ZrSiO4 [No. 216], fixed TiSiO4 cell by r2SCANh -> computed band gap 6.30 eV; vs experiment: unstrained ZrSiO4 (I41/amd): band gap = 7.1 eV (estimate from synchrotron-excited luminescence spectra)
ordered Cs0.2K0.8H [No. 12], -0.5% biaxial strain parallel to (001) by HSE -> computed band gap 3.90 eV
InGa3Te2Se2 [R3m], +1% biaxial strain in the (0001) plane by HSE06+D3(BJ) -> computed band gap 0.64 eV
Al3CuPt2 [No. 164] by rSCAN -> computed band gap 0.00 eV
Ga2SrH6 [No. 160] by RS-DDH+SOC -> computed band gap 4.04 eV
Sc2Sr2O5 [No. 12], fixed Ba2Sc2O5 cell by revM06 -> computed band gap 6.28 eV
BeZnTe2 [Pmn21], -2.4% uniaxial strain along [001] by HSE -> computed band gap 2.53 eV
KRbSeS [No. 156] by rMS-RPBEl -> computed band gap 1.61 eV
ZnRhMg [No. 189] by HSE -> computed band gap 0.00 eV
MgAuGaSe3 [Cm], on the lattice of MgAgGaSe3 by DFT-LDA -> computed band gap 0.00 eV
MnFr2I2Cl4 [No. 139], -0.5% biaxial strain parallel to (001) by HSEsol -> computed band gap 0.82 eV
Ta8CuRuRh2 [I4/mmm] by HSE -> computed band gap 0.00 eV
Mn3Si [No. 221], fixed Mn3Ge cell by DFT-LDA -> computed band gap 0.00 eV; vs experiment: unstrained Mn3Si (Fm-3m): band gap = 0 eV (metallic, no gap)
AlIrTaLi [No. 216], at 4 GPa by r²SCAN -> computed band gap 0.64 eV
NbTi2Si2 [No. 127], uniaxial strain ε = +1.5% along [110] by GGA-PBEsol -> computed band gap 0.00 eV
PN2Br5 [No. 1] by HSE06+D3(BJ) -> computed band gap 2.79 eV